With r2SCAN+rVV10, we obtain for Nb₂SnReSe₈ (space group #8) a shortest Se nearest-neighbour distance of 2.507 Å and a longest Se bond length in the first coordination shell of 2.732 Å.
Calculations on Ti₂PBi (space group #194) (at the lattice parameters of Ti₂PSb) with GGA-PBEsol yield an electronic density of states near the Fermi level (within about 0.2 eV) of 0.389 states/eV per atom.
With GGA-PBEsol, we obtain for Ru7Ir (space group P4/mmm) a ΔHf of 0.53 eV per atom.
Calculations on an atomically thin sheet of MoReSe₄ with LDA yield an electron work function of 4.54 eV.
With r²SCAN, we obtain for InCo4NiSe8 (space group F-43m) a wavenumber of the lowest-lying optical phonon at the Brillouin zone centre (negative if imaginary) of 93.68 cm^-1.
With r2SCAN+D3(BJ), we obtain for C5H7I2N5 (space group Pnma) a calculated electronic band gap of 2.11 eV.
With HSE, we obtain for monoclinic Ba₂BiTaO₆ ((010)-plane biaxial strain: -3%) a longest Ba bond length in the first coordination shell of 2.782 Å and a strain component in the direction normal to (010) of 2.592 %.
Calculations on Zr₅Si₄ (space group #166) with SG4 yield a mean atomic volume of 19.6 Å³/atom.
With rSCAN, we obtain for Mg2CdO3 (space group P2/m) (remark: doubtful: it includes the strain energy of another functional's geometry) a ΔHf of -2.34 eV per atom.
Calculations on ScAl4N5 (space group Immm) with MACE-MPA-0 (machine-learned potential) yield a mean atomic volume of 9.2 Å³/atom.
With MACE-MPA-0 (machine-learned potential), we obtain for Ti₃Mo₂ (space group #166) a ΔHf of -0.11 eV per atom.
Calculations on Mn₃FePb₂F₁₂ (space group #5) with GGA-PBEsol (remark: without LO-TO splitting) yield a highest optical phonon frequency at Γ of 411 cm^-1.
Calculations on γ-TeO2 (space group P212121) (-2% uniaxial strain along [001]) with DSH+SOC yield a calculated direct band gap of 5.330 eV and a median energy of optical transitions of 8.790 eV. Experiment gives unstrained TeO2 (alpha-TeO2 (paratellurite), P41212) a smallest direct gap of 3.79 eV (powder, diffuse reflectance spectroscopy).
Calculations on VCr2GaB4 (space group Pmmm) with PBEsol+DMFT yield a largest paramagnetic-state d-shell local moment at long times of 0.310 μB, a maximum instantaneous local moment of a d shell of 1.921 μB and a mass enhancement m*/m of 1.316.
With AM05, we obtain for YAuO2 (space group P63/mmc) (+3% uniaxial strain along [11-20]) a conduction-band effective mass of 0.43 m₀.
Calculations on C18H12CuS12 (space group P-1) (-0.75% biaxial strain in the (010) plane) with rVV10 yield a calculated electronic band gap of 0.00 eV.
Calculations on InAl₅SbAs₅ (space group #25) with r²SCAN yield a polycrystalline P-wave velocity of 5.393 km/s, a transverse acoustic velocity vT in polycrystalline form of 3.062 km/s and a θD from elastic constants of 347.9 K.
Calculations on Na2LiMnH6 (space group P-3m1) with r2SCAN+rVV10 yield a max. atomic spin moment ms of 1.647 μB.
With LDA, we obtain for HgGaBr₄ (space group #2) a conduction-band effective mass of 0.91 m₀.
With r2SCAN+D3(BJ), we obtain for CIN (space group #59) (pressurized to 1.5 GPa) a wavenumber of the lowest-lying optical phonon at the Brillouin zone centre (negative if imaginary) of 59.36 cm^-1.
Calculations on Li₅Fe₂Cr₅O₁₂ (space group #5) with PBE+U yield a magnetic moment per atom of 0.04 μB per atom.
Calculations on TlHgSbBr₆ (space group #149) with r²SCAN yield a conduction-band effective mass of 1.05 m₀.
With mBEEF, we obtain for Sr2YInTe4 (space group P2/m) a conduction-band effective mass of 0.47 m₀.
With GGA-PBEsol, we obtain for Al₈PAs₅Sb₂ (space group #160) a calculated direct band gap of 0.638 eV.
Calculations on TaMnPd₂ (space group #139) with LDA (remark: not the ground state) yield a magnetic moment per atom of 0.60 μB per atom.
With r²SCAN, we obtain for monoclinic ZrO2 (space group P21/c) (-3% uniaxial strain along [001]) a longest O bond length in the first coordination shell of 2.232 Å and an average transverse strain of 0.521 %.
Calculations on V5RuGe2 (space group P-4m2) with r²SCAN yield an a-axis length of 4.706 Å, a c of 4.758 Å, a theoretical density of 7.895 g cm⁻³, an avg. NN distance rNN of 2.420 Å, a shortest Ge nearest-neighbour distance of 2.619 Å and a longest Ge bond length in the first coordination shell of 2.693 Å.
Calculations on Cs2CaZn2S4 (space group C2/m) with GW (G₀W₀@r2SCAN) yield a calculated direct band gap of 4.228 eV.
With GGA-PBEsol, we obtain for MnIn₂Al₆ (space group #190) an electronic density of states near the Fermi level (within about 0.4 eV) of 0.468 states/eV per atom, an electron spin polarization in an energy window around EF of -6.55 % and a max. atomic spin moment ms of 2.691 μB.
With GGA-PBEsol, we obtain for Ga₂AlAsSe₃ (space group #8) a directionally averaged hole effective mass (harmonic mean) of 0.674 m₀.
Calculations on Na₂AgTlF₆ (space group #146) with PET-MAD-S 1.6 (machine-learned potential) yield a second-order elastic constant C44 of 13.65 GPa, a Poisson's ratio (Voigt–Reuss–Hill average) of 0.360, a polycrystalline P-wave velocity of 3.332 km/s, a transverse acoustic velocity vT in polycrystalline form of 1.559 km/s and a θD from elastic constants of 212.8 K.
With r²SCAN, we obtain for SrTlO6Br (space group P312) (remark: doubtful: two programs disagree under PBEsol) a ΔHf of -0.74 eV per atom.